First-principles data

crystal & space group & method & result & observed \\
\hline
orthorhombic V$_{2}$Fe$_{3}$Rh$_{3}$ & Pmmm & r²SCAN & absorption of a small sphere in water (400 to 700 nm) 7.8 μm²/μm³; absorption of a small sphere in water (700 to 1350 nm) 3.1 μm²/μm³ & - \\
Ta2Nb3W2 & C2/m & r²SCAN & formation energy -0.04 eV/atom & - \\
Cs3Mn2Cl7 & I4/mmm & r2SCAN+U+rVV10 & mean electron effective mass 1.30 m_e & - \\
Ga7Al & Fm-3m & r²SCAN & mean Bader charge (Ga) -0.09 e; mean Bader charge (Al) 0.64 e & - \\
orthorhombic KLi$_{2}$Br$_{3}$ & Immm & r2SCAN+rVV10 & volume 25.7 Å³/atom & - \\
tetragonal HfZr$_{3}$Fe$_{4}$ & P4/mmm & r²SCAN & absorption of a small sphere in water (400 to 700 nm) 11 μm²/μm³; absorption of a small sphere in water (700 to 1350 nm) 4.2 μm²/μm³ & - \\
orthorhombic Ca$_{2}$Mg$_{3}$In$_{5}$ & Ibam & r²SCAN & field gradient Vzz (Ca) 1.25 ×10²¹ V/m²; field gradient's asymmetry (Ca) 0.16; quadrupole coupling size (Ca) 1.23 MHz; highest NQR line (Ca) 0.264 MHz & - \\
orthorhombic TlWAsO$_{6}$ & Ima2 & r²SCAN & calculated least direct gap with spin-orbit coupling 3.04 eV & - \\
monoclinic Ag$_{2}$Ni(BO$_{3}$)$_{2}$ & C2/m & r2SCAN+U & hole mass (along b) 0.87 m_e; hole mass (along a) 2.5 m_e; hole mass (normal to the ab plane) 34 m_e & - \\
Sr2Ag4AuGa3 & P-4m2 & r²SCAN & interband ε2 (3 eV) 4.5; interband ε2 (5 eV) 4.6 & - \\
triclinic BiFe$_{2}$SnO$_{6}$ & P1 & r2SCAN+U & elastic constant (C44) 53.8 GPa; elastic constant (C55) 52.8 GPa; elastic constant (C66) 59.4 GPa; elastic constant (C14) 1.8 GPa; elastic constant (C15) 11.6 GPa; elastic constant (C16) -5.2 GPa & - \\
triclinic C$_{16}$H$_{12}$Cl$_{2}$HgN$_{4}$O$_{2}$ & P$\bar{1}$ & r2SCAN+rVV10 & volume 10.7 Å³/atom & volume = 11.27 Å³/atom (85 K, diffraction) \\
CoSnAs & P21/c & r²SCAN & formation energy -0.07 eV/atom & - \\
KNa2Np3Se6 & C2/m & r2SCAN+rVV10 & nearest neighbours (Np–Se) 2.92 Å; nearest neighbours (Na–Se) 3.09 Å; nearest neighbours (K–Se) 3.16 Å & - \\
NASICON-type NaTi$_{2}$(AsO$_{4}$)$_{3}$ & - & r2SCAN shifted to the HSE06 gap & refractive index at long wavelengths 1.83; electronic permittivity 3.36; refractive index at 589 nm 1.88; birefringence at long wavelengths 0.001; birefringence at 589 nm 0.001; Abbe number 26 & - \\
orthorhombic Y$_{4}$Cu$_{5}$As$_{8}$ & Amm2 & r²SCAN & mean Bader basin volume (Y) 15.2 Å³; mean Bader basin volume (Cu) 13.2 Å³; mean Bader basin volume (As) 23.1 Å³ & - \\
tetragonal Cu$_{4}$HfS$_{4}$ & I$\bar{4}$2m & r²SCAN & electrons per atom (filled shells, Cu 3d) 9.7; band centre from the valence band top (filled shells, Cu 3d) -1.85 eV; electrons per atom (filled shells, Hf 5d) 3.2; electrons per atom (filled shells, S 3p) 4.8; band centre from the valence band top (filled shells, S 3p) -3.89 eV & - \\
K3CrPu2S6 & C2/m & r²SCAN & mean electron effective mass 3.00 m_e & - \\
U3Pt4Ga2 & C2/m & r²SCAN & formation energy -0.89 eV/atom & - \\
monoclinic Cr(BF$_{4}$)Cl & C2/m & HSE & calculated band gap 4.36 eV & - \\
tetragonal ScCu$_{2}$Sn$_{2}$ & I4/mmm & r²SCAN & formation energy -0.16 eV/atom & - \\
trigonal Cs$_{2}$LiGaF$_{6}$ & P$\bar{3}$m1 & r²SCAN & elastic constant (C11) 48.8 GPa; elastic constant (C12) 22.0 GPa; elastic constant (C13) 9.6 GPa; elastic constant (C33) 83.5 GPa; elastic constant (C44) 7.6 GPa; elastic constant (C14) 1.8 GPa & - \\
monoclinic K$_{5}$O$_{2}$Cl$_{2}$ & C2/m & r2SCAN+rVV10 & calculated whole band gap of the insulating spin 3.26 eV & - \\
orthorhombic HfPt$_{5}$ & Cmmm & r²SCAN & states at Fermi level with spin-orbit coupling 0.62 per eV per atom; cohesive energy with spin-orbit coupling 6.05 eV/atom & - \\
orthorhombic Sc$_{3}$PtGa$_{2}$AlGe$_{2}$ & Amm2 & r²SCAN & absorption of a small sphere in water (400 to 700 nm) 10 μm²/μm³; absorption of a small sphere in water (700 to 1350 nm) 4.3 μm²/μm³ & - \\
orthorhombic LaCuO$_{3}$ & Pnma & r²SCAN & nearest neighbours (Cu–O) 1.95 Å; nearest neighbours (La–O) 2.43 Å & - \\
triclinic C$_{2}$H$_{12}$Cl$_{2}$N$_{8}$O$_{10}$Sr & P$\bar{1}$ & HSE & calculated least direct gap 6.43 eV; calculated band gap with spin-orbit coupling 6.42 eV & - \\
orthorhombic Ag$_{2}$InSbS$_{4}$ & Pmn2$_{1}$ & r2SCAN+rVV10 & calculated band gap 1.37 eV & - \\
hexagonal Ti$_{5}$Sn$_{3}$N & P6$_{3}$/mcm & r²SCAN & resistivity times mean free path along worst axis 29.7 ×10⁻¹⁶ Ω m² & - \\
orthorhombic Ag$_{2}$TaNbO$_{6}$ & P2$_{1}$2$_{1}$2 & HSE & calculated least direct gap 3.24 eV; calculated band gap with spin-orbit coupling 3.15 eV; calculated least direct gap with spin-orbit coupling 3.15 eV & - \\
CeGdO2S & P3m1 & r2SCAN shifted to the HSE06 gap & refractive index at 589 nm (across c) 2.25; refractive index at 589 nm (along c) 2.21 & - \\
monoclinic HfMoSb$_{4}$ & Cm & r²SCAN & colour CIELAB (L*) 77; colour CIELAB (a*) 1; colour CIELAB (b*) 0.00; colour CIELAB (C*) 1 & - \\